1. RuNi6Zn [P4/mmm]: HISS density of states N(E) averaged over approximately EF ± 0.4 eV 0.574 states/eV per atom
2. BeCu₂SiSe₄ [I-42m, tetragonal], As_Se defect, 1 in 16: BEEF-vdW theoretical width of the largest electronic gap close to EF 0.306 eV, theoretical gap between the highest occupied and lowest unoccupied levels 0.000 eV
3. YCu₂Zn [Pnma, orthorhombic], neutral Y_Cu defect (9-fold site), 32-atom cell: OFR2 density of states N(E) averaged over approximately EF ± 0.4 eV 0.532 states/eV per atom
4. Mg₃N₂ [Ia-3, cubic], Sr_Mg defect, 1 in 24: PBEsol+D3(BJ) theoretical width of the largest electronic gap close to EF 1.231 eV, theoretical gap between the highest occupied and lowest unoccupied levels 1.231 eV [experiment: undoped Mg3N2 (Ia-3): band gap = 2.8 eV]
5. Hf₂TaC₂N [P3m1, trigonal], neutral N_C defect (next to 3 Hf and 3 Ta), 54-atom cell: rMS-RPBEl density of states N(E) averaged over approximately EF ± 0.4 eV 0.259 states/eV per atom
6. WPd₂Ag [P4/mmm, tetragonal], (110) surface plane, 5.9 Å film: PBEsol surface formation energy 2.14 J m⁻²
7. LaPt₄CuGa₂ [R-3m, rhombohedral], (11-20) surface plane, 8.5 Å film: PBEsol work function 4.54 eV
8. CaMg₁₄Zr [P-6m2, hexagonal]: LDA density of states N(E) averaged over approximately EF ± 0.4 eV 0.551 states/eV per atom